First-principles data

Zr$_{3}$S$_{2}$Se$_{2}$Te$_{2}$ [P3m1] by vdW-DF3-opt1 => density of states within about 0.2 eV of the Fermi level 0.246 states/eV per atom
AlB$_{2}$ [P6/mmm], +1% uniaxial strain along [0001] by r²SCAN => volume 8.5 Å³/atom
CsZnInCl6 [P312] by LDA => volume 29.6 Å³/atom
Mg3Pd2Ag3 [P-62m] by LDA (VWN) => density of states within about 0.2 eV of the Fermi level 0.339 states/eV per atom
SnCuRhMg [F$\bar{4}$3m] by BEEF-vdW => bulk modulus 106 GPa
TiBaF$_{6}$ [Cmme] by SevenNet-l3i5+D3(BJ) (machine-learned potential) (remark: without LO-TO splitting) => highest zone-center phonon 569 cm-1
Mg$_{2}$GeSe$_{4}$ [Fd$\bar{3}$m], at 3 GPa by GGA-PBEsol => lowest optical phonon at the zone centre (negative if imaginary) 44.84 cm⁻¹
GaIn$_{5}$S$_{8}$ [I$\bar{4}$], at 2 GPa by HISS => density of states within about 0.4 eV of the Fermi level 0.200 states/eV per atom
LaMg$_{4}$Ba [F$\bar{4}$3m] by PET-OMat-S (machine-learned potential) => lowest optical phonon at the zone centre (negative if imaginary) 24.24 cm⁻¹
Mg$_{5}$Hf [P2/m] by SCAN+rVV10 => density of states within about 0.4 eV of the Fermi level 0.617 states/eV per atom
RbKSb2S4 [C2], -0.8% biaxial strain in the (001) plane by HSE (remark: without LO-TO splitting) => highest zone-center phonon 350 cm-1
AlB2-type MnB$_{2}$, +1.12% shear strain between [0001] and [11-20] by HSE => density of states within about 0.4 eV of the Fermi level 0.086 states/eV per atom, highest zone-centre vibration of the computed cell 925.8 cm⁻¹, energy relative to the unstrained cell 0.365 meV/atom, shear stress 1.274 GPa
Zn$_{2}$STe [P3m1], +2.4% biaxial strain in the (11-20) plane by HSE => lowest optical phonon at the zone centre (negative if imaginary) 30.14 cm⁻¹
GaInS$_{2}$ [I4/mcm] by HSE => lowest optical phonon at the zone centre (negative if imaginary) 46.09 cm⁻¹
orthorhombic ZnSiN$_{2}$, -0.5% biaxial strain in the (001) plane by GGA-PBEsol (remark: without LO-TO splitting) => highest zone-center phonon 926 cm-1
CoTi$_{2}$ [I4/mcm] by HSEsol => theoretical band gap 0.00 eV [experiment: CoTi2 (Fd-3m): band gap 0 eV (a metal, no gap)]